Within rev-vdW-DF2, a neutral vacancy on the molybdenum sublattice (next to 2 S, 2 Se and 2 Te) in ordered MoS0.25Se0.75Te (No. 1) (24-atom cell, from the pure elements) (remark: doubtful: it includes the strain energy of another functional's geometry) is found to have a formation energy E_f of 4.01 eV.

Within hybrid DFT (HSE06), a calcium substitutional on copper in Cu2 I4 Zn1 (No. 121) (1 in 10) (remark: doubtful: it includes the strain energy of another functional's geometry) is found to have a substitution energy of -0.77 eV.

Sc substituting for Hf (site 2 of 2) in Hf3Ta2NbC6 (P-3m1) (1 in 9) was studied in vdW-DF2, where its DOS within ~0.4 eV of EF equals 0.297 states/eV per atom.

Neutral palladium on the tantalum site in Nb6 Pd1 Ta1 (No. 139) (32-atom cell, from the pure elements) was studied in PET-MAD-S 1.6 (machine-learned potential), where its formation energy E_f equals -0.97 eV.

ordered Hg0.2Zn0.8S0.6Te0.4 (No. 8) was studied in HISS, where its calculated direct gap Eg,dir equals 1.951 eV.

Within r²SCAN+D4, Cd2 Mg1 S1 Te2(11-20) (No. 156) (4.4 Å film) is found to have a γ_surf of 0.33 J/m².

Within DFT (LDA), Al1 Ca1 Ga1 Mg5 (No. 15) is found to have a DOS within ~0.4 eV of EF of 0.358 states/eV per atom.

Within hybrid DFT (HSE06), Be1 O1(110) (No. 216) (8.1 Å film) is found to have an electron affinity χ of 1.03 eV. When Be1 O1 (P63mc) is measured, the electron affinity is 1.5 eV.

Within DFT (PBEsol), a neutral manganese interstitial in Cr1 Cs1 F6 Mn1 (No. 149) (27-atom cell) is found to have a total spin magnetic moment of the cell of 31 μ_B and a largest single-site spin moment (m_max) of 4.539 μ_B.

A niobium substitutional on titanium (site 3 of 4) in C2 Hf1 N3 Ti4 (No. 160) (1 in 16) was studied in DFT (r2SCAN), where its a-axis lattice constant equals 3.076 Å, its c equals 37.58 Å, its avg. dopant–NN distance (6 neighbors) equals 2.185 Å and its relative change in volume per atom equals 0.637 %.

Within DFT (LDA), a selenium substitutional on phosphorus (8-fold site) in Cs1 P3 Zn4 (No. 123) (1 in 12) (remark: doubtful: it includes the strain energy of another functional's geometry) is found to have a substitution energy of 0.01 eV.

The (001) surface of UGeO4 (I41/a) (8.2 Å film) was studied in PBEsol+U, where its largest single-site spin moment (m_max) equals 2.033 μ_B.

Within HLE17, M-type GdTaO4 (C2/c) is found to have a largest single-site spin moment (m_max) of 6.662 μ_B.

Within hybrid DFT (HSE06), Cd1 Cl4 Cu1 H8 O4 (No. 2) is found to have a calculated ε(lowest unoccupied) − ε(highest occupied) of 3.327 eV and a largest single-site spin moment (m_max) of 0.736 μ_B.

A selenium substitutional on sulfur in As1 Co1 S1 (No. 31) (1 in 8) was studied in r²SCAN+rVV10 (remark: doubtful: it includes the strain energy of another functional's geometry), where its substitution energy equals 0.56 eV.

Mg4 O5 V1 (No. 87) was studied in r²SCAN+D3(BJ)-ATM (remark: not the ground state), where its magnetization M equals 0.30 Bohr magnetons per atom.

As2 Cd1 Sn2(11-20) (No. 166) (4.0 Å film) was studied in DFT (r2SCAN), where its γ_surf equals 0.48 J/m².

A neutral indium interstitial in Al1 As1 In5 N5 (No. 156) (36-atom cell, from the pure elements) was studied in hybrid DFT (HSE06) (remark: doubtful: it includes the strain energy of another functional's geometry), where its formation energy E_f equals 1.20 eV.

Co substituting for Pt (next to 8 Al, 1 Cu, 4 Ni and 1 Pt) in Pt2Ni3CuAl6 (Cm) (1 in 6) was studied in PET-OMat-S (machine-learned potential), where its substitution energy equals 0.82 eV.

Within WC, a neutral boron interstitial in As1 B1 O5 Pb1 (No. 144) (24-atom cell) is found to have a calculated widest band gap in the vicinity of the Fermi level of 1.394 eV and a calculated ε(lowest unoccupied) − ε(highest occupied) of 0.362 eV.

Within HSE03, Ge3 Ti5 (No. 193) is found to have a DOS within ~0.4 eV of EF of 0.491 states/eV per atom.

Within DFT (PBEsol), Ti2Cu3Si (P63/mmc) is found to have a DOS within ~0.4 eV of EF of 0.781 states/eV per atom, a degree of spin polarisation around EF of 9.52 %, a GH of 91.43 GPa, an E_Hill of 231.3 GPa, an elastic modulus C11 of 288.1 GPa and an elastic modulus C12 of 107.3 GPa.

Within DFT (r2SCAN), a neutral vacancy on the zinc sublattice (next to 4 Rh, 3 Si and 4 Zn) in ordered Mg0.5Zn1.5RhSi (No. 156) (32-atom cell) is found to have an average nearest-neighbor outward relaxation at the defect site of -0.080 Å and a largest displacement magnitude among host-lattice atoms of 0.255 Å.

CdHg6SeTe4S2 (Cm) was studied in r²SCAN-L (remark: doubtful: it includes the strain energy of another functional's geometry), where its formation energy equals -0.20 eV/atom.

A (100) film of Ag1 Br2 Cs1 (about 10 Å thick, with Cu for the outermost Ag) was studied in DFT (r2SCAN), where its electron affinity χ equals 2.49 eV.

Within hybrid DFT (HSE06), Fe3Al2Si3 (P-1) is found to have a calculated widest band gap in the vicinity of the Fermi level of 0.994 eV and a calculated ε(lowest unoccupied) − ε(highest occupied) of 0.994 eV. As measured, it has a band gap of 0.18 eV (polycrystal, Arrhenius plot of resistivity).

C1 Hf3 N2 Zr1 (No. 160) was studied in MACE-MPA-0 (machine-learned potential), where its elastic modulus C44 equals 83.15 GPa, its Poisson's ratio νH in the Hill approximation equals 0.288, its polycrystalline longitudinal sound velocity equals 5.542 km/s, its transverse wave speed cT in a polycrystalline solid equals 3.023 km/s and its θD from elastic constants equals 419.2 K.

Within DFT (r2SCAN), Cu1 La1 Ni4 (No. 187) is found to have an a-axis lattice constant of 5.003 Å and a c of 3.934 Å.

Within DFT (LDA), a neutral vacancy on the cesium sublattice in Au3 Cs1 S2 (No. 164) (36-atom cell) is found to have a calculated widest band gap in the vicinity of the Fermi level of 2.086 eV and a calculated ε(lowest unoccupied) − ε(highest occupied) of 0.000 eV.

rock-salt PbSe (Fm-3m) was studied in rSCAN, where its calculated VBM–CBM gap equals 0.65 eV. In the lab, it shows a band gap of 0.26 eV (NaCl type, at L).

Within PET-OMat-S (machine-learned potential), a neutral Li vacancy in Li2MgI4 (Cmmm) (42-atom cell, from the pure elements) is found to have a formation energy E_f of 1.87 eV.

A neutral zinc interstitial in Au4 Ca3 In2 Zn2 (No. 164) (33-atom cell) was studied in DFT (PBEsol), where its DOS within ~0.4 eV of EF equals 0.444 states/eV per atom.